{"compound": "Rb2 S1 Sc1 Se3 Y1", "space_group": "Pm, no. 6", "method": "PBEsol", "volume [Å3/atom]": 27.3}
{"compound": "B1 Ba1 Br1 O3 Pb1", "space_group": "P3, no. 143", "system": "(0001) plane strained biaxially by +1.2%", "method": "MACE-MPA-0 (machine-learned potential)", "volume [Å3/atom]": 25.3}
{"compound": "Bi1 In4 P2 Sb1", "space_group": "P3m1, no. 156", "method": "optB88-vdW", "volume [Å3/atom]": 31.8}
{"compound": "Hg1 Ru2 V1", "space_group": "Fm-3m, no. 225", "system": "P = 10 GPa", "method": "HSE06", "volume [Å3/atom]": 14.2}
{"compound": "O8 S2 Sr1 Zn1", "space_group": "P-3m1, no. 164", "method": "MACE-MPA-0 (machine-learned potential)", "volume [Å3/atom]": 13.9}
{"compound": "Hf1 Mo2 N4 Nb1", "space_group": "P3m1, no. 156", "method": "r²SCAN+rVV10", "volume [Å3/atom]": 10.5}
{"compound": "TiCu2Al", "space_group": "Fm-3m", "method": "PET-OMat-S (machine-learned potential)", "volume [Å3/atom]": 13.6, "measured": "volume = 13.66 Å³/atom (diffraction)"}
{"compound": "C49 zirconium disilicide", "system": "ε_[100] = -1.5%, uniaxial", "method": "PBEsol", "volume [Å3/atom]": 16.2, "measured": "unstrained ZrSi2 (Cmcm): volume = 16.71 Å³/atom (diffraction)"}
{"compound": "Tl4InBr3I2", "space_group": "C2/m", "method": "r2SCAN", "volume [Å3/atom]": 39.8}
{"compound": "gamma-caesium lead iodide", "space_group": "Pnma, no. 62", "system": "(001) plane strained biaxially by -1%", "method": "PBEsol", "volume [Å3/atom]": 43.3, "measured": "unstrained CsPbI3 (Pnma): volume = 44.39 Å³/atom (293 K, diffraction)"}
{"compound": "Al1 As6 In6 Sb1", "space_group": "R3m, no. 160", "system": "P = 1 GPa", "method": "PBEsol", "volume [Å3/atom]": 27.8}
{"compound": "CuAg3Si2Se6", "space_group": "P1", "system": "at 1.5 GPa", "method": "PET-MAD-S 1.6 (machine-learned potential)", "volume [Å3/atom]": 22.8}
{"compound": "Mg3O2Se", "space_group": "Cc", "method": "PBEsol", "volume [Å3/atom]": 15.3}
{"compound": "Ge3 Rh1 Sr1", "space_group": "I4mm, no. 107", "system": "P = 10 GPa", "method": "vdW-DF2", "volume [Å3/atom]": 20.2}
{"compound": "NiAs-type titanium monoarsenide", "system": "P = 8 GPa", "method": "r2SCAN", "volume [Å3/atom]": 16.6}
{"compound": "Lu1 P2 Ti2 Zr1", "space_group": "I4mm, no. 107", "system": "(001) plane strained biaxially by -0.75%", "method": "MACE-MPA-0 (machine-learned potential)", "volume [Å3/atom]": 17.0}
{"compound": "I4 K1 Pb1 Tl1", "space_group": "Cm, no. 8", "method": "HSE06", "volume [Å3/atom]": 45.1}
{"compound": "Cl1 Na1 O2", "space_group": "C2/c, no. 15", "system": "ε_[001] = +0.5%, uniaxial", "method": "r²SCAN+D3(BJ)", "volume [Å3/atom]": 14.3}
{"compound": "Co3 Ni2", "space_group": "C2/m, no. 12", "method": "r2SCAN", "volume [Å3/atom]": 10.6}
{"compound": "Nb2MoO8", "space_group": "Cmm2", "method": "PBEsol", "volume [Å3/atom]": 13.9}
{"compound": "GeSiC2", "space_group": "P-4m2", "system": "-1.2% biaxial strain in the (001) plane", "method": "r2SCAN", "volume [Å3/atom]": 10.9}
{"compound": "Ca1 Ge2 Zn2", "space_group": "Fmmm, no. 69", "method": "r²SCAN+SOC", "volume [Å3/atom]": 19.2, "measured": "Ca1 Ge2 Zn2 (I4/mmm): volume = 19.23 Å³/atom (diffraction)"}
{"compound": "Nb3 O8 W1", "space_group": "Pm-3m, no. 221", "system": "ε_[111] = +0.8%, uniaxial", "method": "PBEsol", "volume [Å3/atom]": 10.0}
{"compound": "Ni2GeSi", "space_group": "Pmc21", "method": "PBEsol", "volume [Å3/atom]": 12.5}